Calculations on BaMgHfZrO₆ (space group Pmmm, No. 47) with PBEsol (remark: doubtful) yield a direction-averaged hole mass mh (harmonic mean) of 1.377 m_e.
With PBE, we obtain for GaAlAsSb (space group P3m1, No. 156) a lattice parameter a of 4.211 angstrom, a cell length c of 6.951 angstrom, a crystal density of 4.564 g cm⁻³ and a mean nearest-neighbor separation of 2.549 angstrom.
Calculations on PbCuOF (space group P4/nmm) with PBE yield a conduction-band effective mass of 0.46 m_e.
Calculations on cubic K₂SiF₆ (space group Fm3̄m, No. 225) with PBE yield a lowest zone-center optical phonon frequency (negative if imaginary) of 38.85 1/cm, an orientationally averaged electronic relative permittivity εr,∞ of 1.856, a static refractive index n(0) averaged over directions of 1.362 and a birefringence Δn (ne − no) of 0.000. In experiments on it, the refractive index is 1.4 (hieratite).
Calculations on MgBi (space group P6̄m2, No. 187) (-1% (0001) biaxial strain) with PBEsol (remark: without LO-TO splitting) yield a highest-frequency Γ mode without LO–TO splitting of 200 1/cm.
With HSE06@PBE, we obtain for SnS₂ (space group I4̄2d, No. 122) (-3% (100) biaxial strain) a theoretical energy band gap of 2.52 eV. In experiments on unstrained SnS2 (2H polytype, hexagonal layered, P-3m1), the band gap is 2.25 eV (single crystal, 300 K, FTIR optical absorption).
Calculations on ReSSe (space group P3̄m1, No. 164) with LDA yield a ΔHf of -0.39 eV per atom.
With PBEsol, we obtain for Li2TaNbO6 (space group R-3) (+2.4% biaxial strain in the (0001) plane, other dimensions held) a mean nearest-neighbor separation of 2.013 angstrom, a shortest bond length from Li to its first coordination sphere of 2.088 angstrom and a longest Li bond length in the first coordination shell of 2.088 angstrom.
With LDA, we obtain for SrPbRu2O6 (space group I-42m) (remark: doubtful: it includes the strain energy of another functional's geometry) a ΔHf of -1.77 eV per atom.
Calculations on marcasite-type RuSb₂ (+2% (001) biaxial strain) with r2SCAN (remark: without LO-TO splitting) yield a highest-frequency Γ mode without LO–TO splitting of 224 1/cm.
With LDA, we obtain for VWS₂Se₂ (space group P3m1, No. 156) a magnetic moment of 0.00 μB per atom.
Calculations on B2 MgLa (space group Pm3̄m, No. 221) (-2% (001) biaxial strain) with PBE yield a mean atomic volume of 30.6 Å^3/atom. When unstrained MgLa (Pm-3m) is measured, the volume is 31.29 Å³/atom (diffraction).
Calculations on ordered InSe₀.₇₅S₀.₂₅ (space group P3m1, No. 156) (-1% (0001) biaxial strain) with PBE+D3(BJ) yield an E(ε) − E(0) of 1.802 meV per atom and an avg. in-plane stress (+ = tension) of -0.842 GPa.
Calculations on willemite-II Si₃N₄ (+3.38% shear, axes [001] and [110]) with HSE06@PBE yield a theoretical direct band gap of 5.405 eV. In experiments on unstrained Si3N4 (c (cubic), Fd-3m), the band gap is 4.8 eV.
Calculations on Ruddlesden-Popper Sr₂TiO₄ (space group I4/mmm, No. 139) with GW (G0W0@PBE) yield a theoretical energy band gap of 3.76 eV. Experiment gives it a band gap of 3.25 eV (powder, photoelectrochemical photocurrent spectrum).
Calculations on Zn2SSe (space group P3m1) (+1.6% biaxial strain in the (0001) plane) with r2SCAN yield an out-of-plane strain ε⊥ for the (0001) orientation of -0.905 %.
Calculations on AgCuGa₂Se₄ (space group I4̄, No. 82) (6 GPa) with HSE06 yield a theoretical direct band gap of 1.550 eV.
With PBE+D3(BJ), we obtain for ordered Sn₀.₃₇₅Ge₀.₃₇₅Si₀.₂₅ (space group Pmm2, No. 25) (uniaxial [010] strain of +1%) an E(ε) − E(0) of 0.794 meV per atom and a stress along the uniaxial loading direction (positive for tension) of 0.937 GPa.
With revPBE, we obtain for a two-dimensional structure of PtTe₂ an EA of 3.95 eV.
Calculations on GaBP₂ (space group P4̄m2, No. 115) with r2SCAN yield a direction-averaged hole mass mh (harmonic mean) of 0.243 m_e.
Calculations on NbMoC2 (space group Pmm2) (+1% biaxial strain in the (001) plane) with CHGNet 0.3.0 (machine-learned potential) yield a mean atomic volume of 11.2 Å^3/atom.
With PW91, we obtain for WC-type WN a mean atomic volume of 10.4 Å^3/atom. Experimentally, it has a volume of 10.23 Å³/atom (diffraction).
With PBEsol, we obtain for Na₈IrPtO₈ (space group P4/m, No. 83) (uniaxial [110] strain of +3.6%) a mean atomic volume of 13.5 Å^3/atom.
With PBEsol, we obtain for La₂NiO₄ (space group Fmmm, No. 69) (-1.2% (110) biaxial strain) a highest spin magnetic moment among all atomic sites of 1.161 μ_B, an E(ε) − E(0) of 2.932 meV per atom and an avg. in-plane stress (+ = tension) of -2.896 GPa. In experiments on unstrained La2NiO4 (P42/ncm), the ordered moment is 1.7 μB (for Ni, roughly).
With SevenNet-0 (machine-learned potential), we obtain for ScAl₃O₆ (space group R3̄, No. 148) a B0 of 210 GPa.
Calculations on MgPbSSe (space group R3m, No. 160) (-0.8% (112̄0) biaxial strain) with PBE yield a conduction-band effective mass of 0.28 m_e.
With PBE, we obtain for Fe (space group I4/mmm, No. 139) (-1.2% (110) biaxial strain) a lattice parameter a of 2.420 angstrom, a cell length c of 3.636 angstrom, a crystal density of 8.711 g cm⁻³, a mean nearest-neighbor separation of 2.420 angstrom, a shortest bond length from Fe to its first coordination sphere of 2.420 angstrom and a longest Fe bond length in the first coordination shell of 2.511 angstrom. When unstrained Fe (Fe I, Im-3m) is measured, the density is 7.84 g/cm³.
With MACE-MPA-0 (machine-learned potential), we obtain for TiWSi₄ (space group Amm2, No. 38) (remark: doubtful: it relaxed to a cell whose proportions differ from the given one's by over 8%) a polycrystalline shear modulus in the Voigt-Reuss-Hill approximation of 72.08 GPa, a VRH-averaged elastic modulus E of 184.8 GPa, a Poisson's ratio (Voigt–Reuss–Hill average) of 0.282, a longitudinal sound velocity vl (polycrystalline) of 5.859 km s⁻¹, a vt (polycrystal) of 3.227 km s⁻¹ and an elastic-constant Debye temperature TD of 446.9 K.
Calculations on a sheet of ZrTiSe4 with PET-OMat-S (machine-learned potential) (remark: without LO-TO splitting) yield a highest-frequency Γ mode without LO–TO splitting of 275 1/cm.
Calculations on Cu2NiSe3 (space group P-6m2) with HSE06 yield a highest spin magnetic moment among all atomic sites of 1.397 μ_B.
Calculations on Au₅AgSn₆ (space group P3̄m1, No. 164) with SevenNet-0 (machine-learned potential) (remark: without LO-TO splitting) yield a highest-frequency Γ mode without LO–TO splitting of 105 1/cm.
Calculations on ScNbO₄ (space group P4̄m2, No. 115) (15 GPa) with PBE yield a ΔV/V of -7.382 %.